First-principles data

Within r2SCAN, orthorhombic Ag₃Au₃Cu in Imm2, orthorhombic is found to have a heat of formation of -0.03 eV/atom.

A (0001) film of Ca2Mg4Zn (about 15 Å thick (on the ordered crystal's own axes), with Li for the outermost Mg) was studied in PBEsol, where its work function φ equals 3.41 eV.

Within PBEsol, neutral interstitial O in orthorhombic Cs₂Pt₃Te₄ in Fmmm, orthorhombic (36-atom cell, from the pure elements) is found to have an E_f of -0.50 eV.

Within PBEsol, a (100) slab of tetragonal FeNi in P4/nmm, tetragonal (3.7 Å film) is found to have a total magnetic moment per atom of 1.73 μB/atom.

Within r2SCAN, HfTiW2O8 in Cm is found to have a D_calc of 7.752 g/cc, a ⟨dNN⟩ of 1.925 angstrom, a lattice parameter a of 12.62 angstrom, a length of lattice vector b of 3.979 angstrom, a c of 6.556 angstrom and a cell angle beta (conventional cell) of 110.1 °.

Within r²SCAN+SOC, Ba incorporated on the Ca sublattice in monoclinic CaN₄Sr in C2, monoclinic (11.1% Ba) is found to have a density of states N(E) averaged over approximately EF ± 0.4 eV of 0.458 states/eV per atom.

Mo incorporated on the Si sublattice in stannite Cu₂SiTe₄Zn in I4̄2m, tetragonal (1 in 5) was studied in HSE06 (remark: doubtful: it includes the strain energy of another functional's geometry), where its ΔE_sub equals 1.37 eV.

A neutral Sn vacancy defect (site 2 of 2) in tetragonal La₈Sn₅Te in I4̄, tetragonal (28-atom cell) was studied in LDA, where its density of states N(E) averaged over approximately EF ± 0.4 eV equals 0.934 states/eV per atom.

Within PBEsol, Ba incorporated on the La sublattice (14-fold site) in monoclinic LaRhSn₂ in C2/m, monoclinic (1 in 8) is found to have a density of states N(E) averaged over approximately EF ± 0.4 eV of 0.530 states/eV per atom.

A neutral Sb vacancy defect (site 3 of 5) in monoclinic AsIn₆Sb₅ in C2, monoclinic (36-atom cell) was studied in r2SCAN, where its average outward displacement of the defect's nearest neighbors equals -0.221 angstrom and its displacement d_max of the most displaced host atom equals 0.706 angstrom.

Within LDA, the (001) surface of KGaH2 in Cmcm (9.0 Å film) is found to have an IP of 2.80 eV.

Within HSE06, Rb3NbSeTe3 in R3m is found to have a computed maximum gap around the Fermi energy of 1.930 eV and a computed gap between the highest occupied and lowest unoccupied levels of 1.930 eV.

P substituting for Se (site 1 of 4) in HfSn3Se8 in P-1 (1 in 16) was studied in MS0 (remark: doubtful: it includes the strain energy of another functional's geometry), where its ΔE_sub equals 2.17 eV.

Within PBEsol+D3(BJ), cubic Cl₆Cs₂InK in Fm3̄m, cubic (remark: doubtful: it includes the strain energy of another functional's geometry) is found to have a heat of formation of -1.96 eV/atom.

Within PBEsol, a (010) slab of orthorhombic I₅LiNa₄ in Immm, orthorhombic (12.7 Å film) is found to have an IP of 5.94 eV.

Within LDA, Au incorporated on the Pt sublattice in orthorhombic Al₆CuPt in Pmmm, orthorhombic (25% Au) (remark: doubtful: the k-mesh, or the interpolation on it, may be too coarse) is found to have a density of states N(E) averaged over approximately EF ± 0.4 eV of 0.360 states/eV per atom.

A (001) slab of orthorhombic LiO in Pnma, orthorhombic (12.3 Å film) was studied in HISS, where its computed lowest direct bandgap equals 4.825 eV. In experiments on bulk LiO (P63/mmc), the optical gap is 3.0 eV (powder, 295 K, UV/Vis diffuse reflectance).

Al7P4Sb2As in P1 was studied in PET-MAD-S 1.6 (machine-learned potential), where its heat of formation equals -0.54 eV/atom.

The (110) surface of Ti3TaIn2 in P4/mmm (9.3 Å film) was studied in HSE06 (remark: doubtful: it includes the strain energy of another functional's geometry), where its surface energy per unit area equals 1.88 J m⁻².

Within r²SCAN+D3(BJ), a 2D sheet of monoclinic MoS₄Ta in Pc, monoclinic (1 layer) is found to have a density of states N(E) averaged over approximately EF ± 0.2 eV of 0.454 states/eV per atom.

orthorhombic CuSi₄Zr₂ in Cmcm, orthorhombic was studied in AM05, where its density of states N(E) averaged over approximately EF ± 0.4 eV equals 0.280 states/eV per atom.

Within AM05, Sb substituting for P (site 2 of 2) in NaLiFe2P2 in P4mm (1 in 8) is found to have a density of states N(E) averaged over approximately EF ± 0.4 eV of 0.592 states/eV per atom.

Within HSE06, Bi incorporated on the Zr sublattice (site 2 of 2) in hexagonal GaN₂SZr₄ in P6̄m2, hexagonal (1 in 16) is found to have a density of states N(E) averaged over approximately EF ± 0.4 eV of 0.307 states/eV per atom.

The (110) surface of ScAu2Zn in Fm-3m (9.2 Å film) was studied in PBEsol (remark: doubtful), where its density of states N(E) averaged over approximately EF ± 0.2 eV equals 0.559 states/eV per atom.